Simulation summary

According to PBEsol, face-centered cubic gold has a lattice constant a of 4.083 Å, a density of 19.22 g/cm³ and a mean distance to the nearest neighbour of 2.887 Å. In the lab, Au (Fm-3m) shows a = 4.07 Å (cubic) and a density of 19.3 g/cm³ (native gold). At the PBE level, MgZnW2O8 (magnesium zinc tungsten oxide) (P2, monoclinic) shows a formation energy of -2.18 eV/atom. At the LDA level, TiMoN (titanium molybdenum nitride) (P3m1, trigonal) shows a volume of 11.8 Å³/atom. At the PBEsol level, Ti3O (titanium oxide) (P312, trigonal) (biaxially strained by -1% in the (0001) plane) shows a volume of 13.0 Å³/atom. In experiments on unstrained Ti3O (P-31c), the volume is 13.72 Å³/atom (diffraction). At the PBEsol level, Pb2ZrTiO6 (P4mm) shows a volume of 13.5 Å³/atom. At the PBEsol level, B2 BeCo shows a density of states within about 0.2 eV of the Fermi level of 0.921 states/eV per atom, a mean Fermi velocity of 3.561 10⁵ m/s, a spin polarisation near the Fermi level of -50.79 % and a largest spin moment on one atom of 0.388 μB. At the PBE level, diamond (carbon) shows a density of 3.501 g/cm³, a mean distance to the nearest neighbour of 1.547 Å, a lattice constant a of 3.572 Å and a mean distance from the C site to its 4 nearest neighbours of 1.547 Å. In the lab, C (Fd-3m) shows a density of 3.5 g/cm³ (diamond, 300 K) and a = 3.567 Å (diamond, natural diamond). At the PBE+D3(BJ) level, GaSn11 intermetallic (Cm, monoclinic) (remark: doubtful: it includes the strain energy of another functional's geometry) shows a formation energy of -0.03 eV/atom. According to PBE, Ruddlesden–Popper Sr4V3O10 (biaxially strained by +0.5% in the (001) plane) has a volume of 12.4 Å³/atom. At the rev-vdW-DF2 level, ordered Ge0.25Sn0.75S (Cm, monoclinic) (external pressure of 2 GPa) shows a volume of 22.9 Å³/atom. According to PBEsol, NaNiO2 (sodium nickel dioxide) (P2_1/c, monoclinic) (biaxially strained by +3% in the (001) plane) has a longest distance from Na to its first shell of neighbours of 2.483 Å and a strain normal to the (001) plane of -2.261 %. According to PET-OMat-S (machine-learned potential), ordered In0.8Al0.2P (Imm2, orthorhombic) has a shear modulus (Hill average) of 34.19 GPa, a Young's modulus (Hill average) of 86.82 GPa, a Poisson's ratio (Hill average) of 0.270, a Vickers hardness (empirical estimate) of 5.163 GPa, a longitudinal speed of sound in a polycrystal of 5.061 km/s and a transverse speed of sound in a polycrystal of 2.842 km/s. At the PBE+D3(BJ) level, CuPt-ordered Ga0.5Al0.5As (remark: without LO-TO splitting) shows a highest zone-center phonon frequency of 364 cm-1. According to WC, MgZn2Te3 (magnesium zinc telluride) (P3m1, trigonal) has a mean electron effective mass of 0.10 m_e. According to PET-OMAD-S (machine-learned potential), HfAlN (hafnium aluminum nitride) (Pmn2_1, orthorhombic) has a volume of 13.1 Å³/atom. According to PBEsol, CsLaCl4 (cesium lanthanum chloride) (R-3m, rhombohedral) (cell parameters taken from CsLuCl4) has an elastic constant C33 of 48.46 GPa and an elastic constant C44 of 18.09 GPa. At the PBEsol level, chalcopyrite magnesium silicon diphosphide shows an elastic Debye temperature of 451.7 K. According to LDA, Na2F (sodium fluoride) (P-3m1, trigonal) has a volume of 18.0 Å³/atom. According to PBE, MgZnO2 (C2/m) has a formation energy of -2.02 eV/atom. At the PBE level, MgY4ScRu2 (R-3m) shows a volume of 22.8 Å³/atom. At the r2SCAN+rVV10 level, NiAs-type nickel bismuthide (P6_3/mmc, hexagonal) shows a volume of 19.0 Å³/atom. At the PBE level, Mo2CoS4 (C2/m) (+1% biaxial strain in the (010) plane) shows a longest distance from Co to its first shell of neighbours of 2.340 Å and a strain normal to the (010) plane of -0.585 %. At the PBEsol level, B4 zinc monoxide shows a volume of 11.8 Å³/atom. In the lab, it shows a volume of 11.90 Å³/atom (293 K, diffraction). At the WC level, HfGeO4 (hafnium germanate) (P-4m2, tetragonal) shows a mean electron effective mass of 0.25 m_e.